DFT results

dihafnium silicide (space group I4/mcm) by DFT (PBE) (remark: doubtful: it includes the strain energy of another functional's geometry) → formation energy -0.7 eV atom⁻¹ [experimental value: formation enthalpy = -0.6505 eV/atom]
Hf2ZrMoO8 (space group Amm2), neutral oxygen vacancy (V_O) (site 2 of 6), 24-atom cell by DFT (PBEsol) → total magnetic moment per cell 4 μ_B, highest spin magnetic moment among all atomic sites 1.676 μ_B
R8 Ge (space group R-3), As substituting for Ge (site 2 of 2), 1 in 32 by DFT (PBEsol) → substitution energy 0.2 eV
NaAgCl2 (space group P3m1), zinc substituting for silver (Zn_Ag) (site 2 of 3), 1 in 9 by DFT (PBEsol) (remark: doubtful: the moment doesn't fit the electron count, so bands are partly filled on this k-mesh) → total magnetic moment per cell 0.778 μ_B, highest spin magnetic moment among all atomic sites 0.279 μ_B
CaIn2 (space group P6_3/mmc), (11-20) surface, 7.3 Å film by DFT (PBEsol) (remark: doubtful) → density of states within about 0.2 eV of the Fermi energy 0.602 states/eV per atom
BaPbTi2O6 (space group I4mm) by HSE06 hybrid DFT (remark: doubtful: it includes the strain energy of another functional's geometry) → ΔE_mix vs. P4mm BaTiO3 and P4mm PbTiO3 3.381 meV atom⁻¹
MnFePBr (space group Pmm2), 2D form, 2 layers by rVV10 → cleavage energy 0.5 J/m^2
CuC2N2S2 (space group P-1) by PBE+D3(BJ) (remark: not the ground state) → volume 17 A^3/atom [experimental value: volume = 17.25 Å³/atom (300 K, diffraction)]
ordered FeGe0.5Si0.5 (space group P2_1), (100) surface, 9.1 Å film by DFT (PBE) → density of states within about 0.2 eV of the Fermi energy 0.914 states/eV per atom, spin polarisation near the Fermi level -41.92 %, highest spin magnetic moment among all atomic sites 2.020 μ_B
ordered Hf0.5Zr0.5SiO4 (space group I-4), neutral hafnium antisite on the silicon site (Hf_Si) (site 1 of 2), 24-atom cell by DFT (PBEsol) → calculated largest gap near EF 4.249 eV, calculated HOMO-LUMO energy gap ΔEHL 4.249 eV
Bi3Sb3SeTe8 (space group P1) by PBE+D3(BJ) → a-axis lattice constant 4.297 Å, lattice constant b 10.34 Å, c-axis length 11.37 Å
wolframite InTaO4 (space group P2/c), neutral Ta vacancy, 24-atom cell by DFT (PBE) → average outward movement of the atoms coordinating the defect site 0.195 Å, maximum atomic displacement in the host lattice 0.351 Å
ordered Mg0.5Zn0.5Te (space group R3m), aluminum substituting for zinc (Al_Zn) (site 1 of 2), 1 in 8 by vdW-DF2 → calculated largest gap near EF 1.320 eV, calculated HOMO-LUMO energy gap ΔEHL 0.000 eV
ordered In0.5Ga0.5Se (space group Cm), 2D form, 1 layer by HSE06@PBE (remark: doubtful) → VBM depth below vacuum 6.3 eV
Ag3Cu3Sn2 (space group Pm) by DFT (PBEsol) → density of states within about 0.4 eV of the Fermi energy 0.260 states/eV per atom
β-Si3N4 (space group P63/m), (0001) surface, 5.8 Å film by PW91 (remark: doubtful: it includes the strain energy of another functional's geometry) → surface formation energy 2.6 J/m^2 [experimental value: Si3N4 (phase not stated): mean surface energy = 1.8 J/m² (clean powder)]
NiAgCu2 (space group P2_1/m), (010) surface, 6.6 Å film by DFT (PBEsol) (remark: doubtful) → density of states within about 0.2 eV of the Fermi energy 0.589 states/eV per atom
Ba2ZrSnO6 (space group Fm-3m), neutral tin antisite on the zirconium site (Sn_Zr), 40-atom cell, from the pure elements by MACE-MPA-0+D3(BJ) (machine-learned potential) → defect formation energy 5.4 eV
IrCu2Al3 (space group Cmmm), (010) surface, 12.5 Å film by optB88-vdW (remark: doubtful: it includes the strain energy of another functional's geometry) → surface formation energy 1.3 J/m^2
carbon (space group Fmmm), 2D form, 4 layers by rVV10 → cleavage energy 0.5 J/m^2
iron (space group Fd-3m), (001) surface, 7.7 Å film by DFT (PBE) → surface formation energy 2.6 J/m^2 [experimental value: Fe (Im-3m): mean surface energy = 2 J/m² (rounded value)]
Mo3ReS4Se4 (space group Pm) by PW91 (remark: doubtful: it includes the strain energy of another functional's geometry) → formation energy -0.6 eV atom⁻¹
ordered PbS0.5Se0.5 (space group P4/mmm), (110) surface, 6.0 Å film by PW91 → electron affinity (EA) 3.1 eV
BiRuO3 (space group R3c), palladium substituting for ruthenium (Pd_Ru), 12.5% Pd by DFT (PBEsol) → density of states within about 0.4 eV of the Fermi energy 0.545 states/eV per atom